Computed values

Ca5Zn3 (I4/mcm), (103) surface by r2SCAN -> surface formation energy 0.66 J m-2
Cu3SbS4 (Pmn21), neutral S vacancy by HSE06+D3 -> vacancy-induced Δμ_tot 0.00 μ_B
Zn18NiW17N36 (P3m1) by r2SCAN -> density ρ 11.40 g/cm3, formation energy with respect to competing phases 107 meV/atom, E_coh per atom 5.06 eV atom⁻¹
Ag2Cu2O3 (I4_1/amd), neutral oxygen monovacancy (V_O), O-rich regime by r2SCAN -> ΔEf 1.91 eV
Cu12Ga3Ge (P4/mmm) by r2SCAN -> G 49 GPa, E 132 GPa
(112)-oriented La2Cu2Ge3 surface (Cmcm) by r2SCAN -> surface formation energy 0.95 J m-2
Y2InSe (P6_3/mmc) by r2SCAN -> density ρ 5.74 g/cm3, formation energy with respect to competing phases 65 meV/atom, E_coh per atom 4.56 eV atom⁻¹, DOS at EF 0.60 per eV per atom
(101)-oriented BiScO4 surface (P2/c) by r²SCAN+D3 (remark: about 1.3 eV less on a face of like energy) -> semilocal ionization energy 7.09 eV, depth of the conduction band minimum below the vacuum level in semilocal DFT 5.47 eV
Mg2Cd3S5 (I-4m2) by r²SCAN+rVV10 -> E_form -1.13 eV atom⁻¹
NdGaTe2 (Pmc21) by HSE06 (remark: 4f levels left out) -> calculated band gap Eg 0.00 eV
BaPd5Si2 (Immm) by r2SCAN -> cell volume per atom 18.1 Å3/atom
Ag2CdGeS4 (Pna2_1) by an optimally tuned hybrid with spin-orbit coupling -> calculated band gap Eg 2.41 eV [observed: band gap = 2.32 eV (UV/vis/NIR diffuse reflectance)]
Zr5Ga3C (P63/mcm), (11-22) surface by r2SCAN -> work function φ 3.57 eV
(001)-oriented Sb8Se9S3 surface (P-1) by r²SCAN+rVV10 -> surface formation energy 0.21 J m-2
Li7TaO6 (R3), neutral oxygen monovacancy (V_O), O-rich regime by r2SCAN -> ΔEf 7.05 eV
(100)-oriented In2V2O7 surface (C2/m) by r²SCAN+U+rVV10 -> surface formation energy 1.18 J m-2
Li4ZnSi (P-3m1) by r2SCAN -> density ρ 2.34 g/cm3, formation energy with respect to competing phases 4 meV/atom, E_coh per atom 2.33 eV atom⁻¹, DOS at EF 0.14 per eV per atom
ThSnPo (I4/mmm) by HSE06 -> calculated band gap Eg 0.00 eV
Bi2Si3O9 (P6_3/m) by r²SCAN+rVV10 -> density ρ 5.68 g/cm3, formation energy with respect to competing phases 3 meV/atom, E_coh per atom 5.72 eV atom⁻¹
(10-12)-oriented CaAl5 surface (P6/mmm) by r²SCAN+rVV10 -> work function φ 3.92 eV
(10-1)-oriented KAgHfTe3 surface (P2_1/m) by r²SCAN+rVV10 -> surface formation energy 0.34 J m-2
Li4CrO5 (C2/c) by HSE06 -> calculated band gap Eg 2.55 eV
Zr3TiAs4 (Pm-3m) by r2SCAN -> E_form -1.18 eV atom⁻¹
MnCo5Ga4 (C2/m) by r2SCAN -> cell volume per atom 11.8 Å3/atom
Cd3ZnS4 (P-43m) by evGW0 from r²SCAN -> minimum direct band gap (evGW0) 2.76 eV
TiTa2Mo (Immm) by r2SCAN -> cell volume per atom 17.1 Å3/atom
MgAuZn2 (P6_3mc) by PBEsol -> G 41 GPa, E 108 GPa
Sr3Al2P4 (C2/c), gap: HSE06, wavelength: 589, thickness: 500 by r²SCAN with independent particles and HSE06's gap -> difference in optical absorption threshold between polarizations 0.24 eV, linear absorption coefficient at a wavelength of 589 nm 0.08 per μm, photovoltaic efficiency limit for an absorber thickness of 500 nm 10.8 %, IPA optical dielectric constant 7.34
SrHf3N4 (P63/mmc), (0001) surface by r2SCAN -> surface formation energy 1.10 J m-2
(010)-oriented Ti2VO4 surface (Fdd2) by r²SCAN+U -> surface formation energy 1.37 J m-2
(010)-oriented CdZn2Se3 surface (Cc) by HSE06, as a correction to r²SCAN+rVV10 -> HSE06 ionization potential 6.24 eV, HSE06 electron affinity of the most stable surface 4.11 eV
(223)-oriented Sr2PdSn6 surface (Cmce) by PBEsol -> surface formation energy 0.69 J m-2